We ran MACE-MPA-0 (machine-learned potential) on rhombohedral Al<sub>3</sub>La<sub>2</sub>Pt in R-3m and found that its C44 is 43.01 GPa, its polycrystalline Poisson's ratio ν (Hill average) is 0.283, its polycrystalline P-wave velocity is 4.202 km s⁻¹, its polycrystalline transverse sound velocity is 2.310 km s⁻¹ and its Debye temperature Θ<sub>D</sub> from the average sound velocity is 276.2 K. When tetragonal Bi<sub>2</sub>O<sub>2</sub>Se in I4/mmm is calculated with DFT (PBEsol), the G<sub>VRH</sub> is 35.78 GPa, the modulus of elasticity (Hill average) is 94.43 GPa, the C11 is 163.5 GPa, the C12 is 78.30 GPa, the C13 is 47.54 GPa and the C33 is 126.1 GPa. In experiments on it, the Young's modulus is 59.9 GPa. When Mg2Sn2P3As in C2 (+2.25% biaxial strain in the (001) plane) is calculated with PBEsol+D3(BJ), the calculated minimum direct energy gap is 0.994 eV. We ran r2SCAN+rVV10 on chalcopyrite As<sub>2</sub>SiZn (at 0.5 GPa) and found that its calculated energy gap is 1.4 eV. In experiments on As2SiZn (I-42d) at ambient pressure, the band gap is 1.74 eV (experimental pseudodirect gap quoted from Landolt-Börnstein). When tetragonal ordered In<sub>0.5</sub>Ga<sub>0.5</sub>Sb in P-4m2 is calculated with r2SCAN meta-GGA, the a is 4.479 angstrom, the length of lattice vector c is 12.75 angstrom, the density ρ is 5.559 g/cm3 and the average nearest-neighbor distance is 2.732 angstrom. When orthorhombic ordered Hf<sub>0.5</sub>Ti<sub>0.5</sub>Ge<sub>2</sub> in Amm2 (-1.2% biaxial strain in the (001) plane) is calculated with r2SCAN meta-GGA, the DOS within ~0.2 eV of E<sub>F</sub> is 0.305 states/eV per atom, the E<sub>strain</sub> is 4.033 meV/atom and the ⟨σ<sub>∥</sub>⟩ (tension positive) is -3.306 GPa. We ran r2SCAN meta-GGA on trigonal ordered Sn<sub>0.5</sub>Ge<sub>0.5</sub> in P-3m1 (at 1 GPa) and found that its lowest optical-branch frequency at the BZ center (negative for an imaginary mode) is 37.42 1/cm. We ran LDA (VWN) on rhombohedral B<sub>2</sub>Cr in R-3m and found that its calculated energy gap is 0.0 eV. In experiments on B2Cr (P6/mmm), the band gap is 0 eV (a metal, no gap). We ran r2SCAN meta-GGA on Ta2V3Nb in R-3m and found that its E<sub>f</sub> is 0.0 eV atom⁻¹. We ran PET-OMat-S (machine-learned potential) on Be2SnSiAs4 in I-4 (+1.6% biaxial strain in the (110) plane, other dimensions held) (remark: without LO-TO splitting) and found that its top zone-centre optical mode is 514 1/cm. When tetragonal BaN<sub>4</sub>Sn<sub>2</sub>Sr in I-4 is calculated with DFT (PBEsol) (remark: doubtful: the cell and its end members may not have kept one structure), the mixing enthalpy with respect to I-42d BaSnN<sub>2</sub> and I-42d SrSnN<sub>2</sub> is 9.866 meV/atom. We ran DFT (PBEsol) on Er3As2S in P-3m1 (on the lattice of Sc3As2S) and found that its DOS within ~0.2 eV of E<sub>F</sub> is 3.020 states/eV per atom, its electron spin polarization in an energy window around E<sub>F</sub> is -94.51 % and its maximum spin magnetic moment on a single atom is 2.704 Bohr magnetons.